First-principles data

Within r2SCAN+U, CaUF6 (space group P21/m, monoclinic) is found to have a volume of 12.9 Å³/atom.
La2Mg3Sb4 (space group P-3m1, trigonal) was studied in r2SCAN+rVV10, where its volume equals 31.6 Å³/atom.
Within r2SCAN, MnCuAs (copper manganese arsenide) (space group P-62m, hexagonal) is found to have a volume of 15.2 Å³/atom.
When NaCoF3 (Pnma) is measured, the volume is 11.83 Å³/atom (293 K, diffraction). Within r2SCAN, NaCoF3 (space group Pnma) is found to have a volume of 11.6 Å³/atom.
Tm4SiC2 (space group Cmcm, orthorhombic) was studied in r2SCAN, where its volume equals 19.1 Å³/atom.
Within r2SCAN+U, Cs3W2F9 (space group R3m, rhombohedral) is found to have a volume of 19.8 Å³/atom.
In experiments on Sr2Fe2O5 (Ima2), the volume is 13.57 Å³/atom (diffraction). brownmillerite-type Sr2Fe2O5 (space group Ima2, orthorhombic) was studied in PBE, where its volume equals 13.8 Å³/atom.
Ba3Zr3O6N2 (space group C2/m, monoclinic) was studied in r2SCAN, where its volume equals 15.6 Å³/atom.
Within r2SCAN+rVV10, CsRbTc2I6 (space group Fm-3m) is found to have a volume of 39.8 Å³/atom.
Within r2SCAN, Rh3PbB (space group Pm-3m, cubic) is found to have a volume of 14.4 Å³/atom.
Co2BeGe2 (space group I4/mmm, tetragonal) (non-spin-polarized) was studied in r2SCAN, where its volume equals 11.6 Å³/atom.
Experimentally, KAuO2 (Pmmm) has a volume of 15.75 Å³/atom (diffraction). KAuO2 (potassium aurate) (space group Pmmm, orthorhombic) was studied in HSE06, where its volume equals 16.3 Å³/atom.
Sc2Ta6Be2C9 (space group R-3m, rhombohedral) was studied in r2SCAN, where its volume equals 10.7 Å³/atom.
Within r2SCAN+rVV10, EuBi(BO3)2 (space group R-3, rhombohedral) is found to have a volume of 12.7 Å³/atom.
Within r2SCAN, Nd2ZnO4 (space group I-4m2) is found to have a volume of 14.0 Å³/atom.
Within r2SCAN, Ba2Cd9Zn8 (space group R-3m) is found to have a volume of 21.4 Å³/atom.